O2 Se1 [No. 19]; DFT (PBEsol) (remark: doubtful); lattice constant b: 5.232 Å
CdZn2Ga [P4/mmm]; HSE06 hybrid DFT (remark: doubtful); mean Fermi velocity: 13.95 10⁵ m/s
Ag1 Ta1 Zr1 [No. 67]; DFT (PBEsol); phonon-limited resistivity at 300 K: 59 μΩ cm
I2 S1 Sr2 [No. 164]; optB88-vdW; bulk modulus: 21 GPa
Ag1 In1 Se2 [No. 166], (11-20) biaxial strain, ε = +1.5%; r2SCAN meta-GGA (remark: without LO-TO splitting); top optical phonon: 176 cm-1; vs observed: unstrained Ag1 In1 Se2 (I-42d): highest zone-centre phonon = 219 cm⁻¹ (single crystal, polarised far-infrared reflectivity at room temperature)
ordered Pt4CoZn0.5Hg0.5 [No. 139]; r2SCAN meta-GGA; density of states within about 0.4 eV of the Fermi level: 0.674 states/eV per atom; spin polarisation near the Fermi level: -31.20 %; largest spin moment on one atom: 2.252 μB
Al2 Mg1 O6 Sn1 [No. 146]; DFT (PBEsol) (remark: without LO-TO splitting); top optical phonon: 687 cm-1
Al5 Hf1 [No. 65]; TPSS; density of states within about 0.2 eV of the Fermi level: 0.534 states/eV per atom
SrAsPN4 [Cc]; r2SCAN meta-GGA; energy of formation: -0.6 eV/atom
ordered MoS0.5SeTe0.5 [No. 6]; r²SCAN+D3(BJ) (remark: doubtful); mean electron mass: 0.67 m_e
Be3 Cd2 S7 Zn2 [No. 160], using the Be3Cd2Zn2Se7 cell parameters; r²SCAN+D4; calculated smallest direct gap: 2.028 eV
Co2 Pd5 Pt1 [No. 139]; EAM (force field); bulk modulus: 213 GPa
Al1 N1 [No. 216], at a pressure of 16 GPa; HSE06 hybrid DFT; calculated smallest direct gap: 6.234 eV; vs observed: Al1 N1 (F-43m): smallest direct gap = 5.93 eV (film, spectroscopic ellipsometry)
Cd1 P1 S2 Se1 [No. 12]; r²SCAN+D4 (remark: doubtful: it includes the strain energy of another functional's geometry); energy of formation: -0.5 eV/atom
ordered SnS0.25Se0.25Te0.5 [No. 160], using the Pb4SSeTe2 cell parameters; r2SCAN meta-GGA (remark: without LO-TO splitting); top optical phonon: 183 cm-1
Ag2 Co1 In1 Pd1 [No. 156], (0001) biaxial strain, ε = +0.8%; MACE-MPA-0 (machine-learned potential); volume: 19 Å³/atom
As1 Au1 Sb1 [No. 156]; PET-OMAD-S (machine-learned potential); volume: 22 Å³/atom
Al1 In1 Mg3 S6 [No. 160]; rVV10; bulk modulus: 57 GPa
Ca1 Ga1 Ge1 Rh2 [No. 107]; HSE06 hybrid DFT; volume: 18 Å³/atom
Hg1 I1 [No. 139]; SCAN0; calculated smallest direct gap: 3.132 eV
ordered Ga1.5Al1.5BSb4 [No. 160]; DFT (PBEsol); bulk modulus: 59 GPa
B2 Ba1 Mg1 S6 Sr1 [No. 8], (100) biaxial strain, ε = +2%; HSE06 hybrid DFT; calculated smallest direct gap: 2.733 eV
Mg1 O2 Sn1 [No. 107], (100) biaxial strain, ε = +0.5%; PET-OMat-S+D3(BJ) (machine-learned potential); lowest optical phonon at the zone centre (negative if imaginary): 203.4 cm⁻¹
CClN [Pmmn], at 3 GPa; DFT-LDA; volume: 15 Å³/atom; vs observed: CClN (Pmmn) at ambient pressure: volume = 21.63 Å³/atom (diffraction)
AgCu2Ga [P-6m2]; DFT (PBEsol); density of states within about 0.2 eV of the Fermi level: 0.224 states/eV per atom; mean Fermi velocity: 9.786 10⁵ m/s; shear modulus (Hill average): 46.06 GPa; Young's modulus (Hill average): 123.5 GPa; elastic constant C11: 189.1 GPa; elastic constant C12: 103.5 GPa
Al1 Ir1 Mo3 Ti3 [No. 146]; DFT (PBEsol); energy of formation: -0.4 eV/atom
ordered PbZnS1.5Te0.5 [No. 6], using the Pb2Cd2S3Te cell parameters; r2SCAN meta-GGA; lowest optical phonon at the zone centre (negative if imaginary): 32.30 cm⁻¹
Rh2ZnAl [Fm-3m], +2% uniaxial strain along [001]; SOGGA11; density of states within about 0.2 eV of the Fermi level: 0.298 states/eV per atom; mean Fermi velocity: 7.343 10⁵ m/s; energy relative to the unstrained cell: 2.920 meV/atom; uniaxial stress, positive in tension: 3.621 GPa
Ag2 Bi2 O2 S1 Se1 [No. 99]; r²SCAN+rVV10; volume: 18 Å³/atom
In4GaSb5 [Imm2], -2.4% biaxial strain in the (001) plane; TPSSh; calculated smallest direct gap: 0.201 eV; vs observed: unstrained Ga0.2In0.8Sb (alloy, F-43m): band gap = 0.23 eV (polycrystal, 300 K, electrical and optical)
In3 Pd2 [No. 164]; rMS-RPBEl; volume: 20 Å³/atom
Au1 Cl3 Na4 [No. 221]; r2SCAN meta-GGA; energy of formation: -1.6 eV/atom